Computed values

Calculations on TaH (tantalum monohydride) [Cccm, No. 66] with vdW-DF3-opt2 yield a volume per atom of 10.2 Å^3/atom.

With HISS+SOC, we obtain for Mo1 S1 Se1 [Cm, No. 8] ((100) in-plane biaxial strain of +2.25%) a theoretical bandgap of 0.95 eV. Experimentally, Mo1 S1 Se1 (Janus 1H monolayer, P3m1) has an optical gap of 1.75 eV (monolayer, 77 K, photoluminescence).

Calculations on Li1 Nb1 Pt1 Zn1 [F$\bar{4}$3m, No. 216] with r2SCAN yield a theoretical bandgap of 0.55 eV.

Calculations on RbLi2SbBr6 [R-3] with r2SCAN yield a static dielectric constant ε$_{0}$ of 10.6.

With PET-OMat-S (machine-learned potential), we obtain for WSi5C6 [C222] a volume per atom of 11.0 Å^3/atom.

Calculations on P1 Si1 Ta1 [P4/nmm, No. 129] with WC yield a formation energy from the elements of -0.70 eV atom⁻¹.

With PBEsol, we obtain for Ca1 La1 Ni1 [I4mm, No. 107] (remark: doubtful) an avg. Fermi velocity v$_{F}$ of 2.620 10⁵ m/s.

With PBEsol, we obtain for Al2 Mg1 Pt2 Y1 [P$\bar{3}$m1, No. 164] an elastic stiffness constant C$_{33}$ of 126.3 GPa, an elastic stiffness constant C$_{44}$ of 38.52 GPa, a Drude ħω_p (rms average over x, y and z) of 5.694 eV, a free-carrier plasma energy in the ab plane of 5.806 eV, a Drude ħω_p (c-axis component) of 5.461 eV and a direction-averaged ρλ of 10.98 10⁻¹⁶ Ω m².

With r2SCAN, we obtain for ZrNi2Sn [Fm-3m] (on the lattice of NbNi2Sn) a N(E) within ~0.2 eV of E$_{F}$ of 0.515 states/eV per atom, an avg. Fermi velocity v$_{F}$ of 3.980 10⁵ m/s, a maximum local spin moment of 0.000 μ_B, a Drude ħω_p (rms average over x, y and z) of 4.112 eV and a direction-averaged ρλ of 13.30 10⁻¹⁶ Ω m².

With vdW-DF3-opt1, we obtain for Ag1 K2 Sb1 [Cmcm, No. 63] (-1.5% [100] uniaxial strain) a volume per atom of 32.2 Å^3/atom. Experiment gives unstrained Ag1 K2 Sb1 (C2221) a volume of 33.97 Å³/atom (diffraction).

Calculations on Be1 Cs1 P1 [P4/nmm, No. 129] with SCAN+rVV10 yield a m$_{h}$* (harmonic average over directions) of 0.358 m0.

Calculations on C2 Ca1 Mn1 O6 [R$\bar{3}$, No. 148] with WC (remark: doubtful: it includes the strain energy of another functional's geometry) yield a formation energy from the elements of -1.86 eV atom⁻¹.

Calculations on Ga1 Ge3 Ti2 [Amm2, No. 38] ((001) in-plane biaxial strain of +1.6%) with r2SCAN (remark: without LO-TO splitting) yield an ω$_{max}$(Γ) of 281 cm⁻¹.

Calculations on O6 Sn1 Sr2 Ti1 [C2/m, No. 12] with PBEsol yield a formation energy from the elements of -2.78 eV atom⁻¹.

Calculations on In1 Ni6 Ta1 [P$\bar{6}$m2, No. 187] with r2SCAN+rVV10 yield a N(E) within ~0.2 eV of E$_{F}$ of 0.410 states/eV per atom.

With PBEsol, we obtain for HfZrAsP [P63mc] a resistivity ρ at 300 K of 22.4 uOhm cm.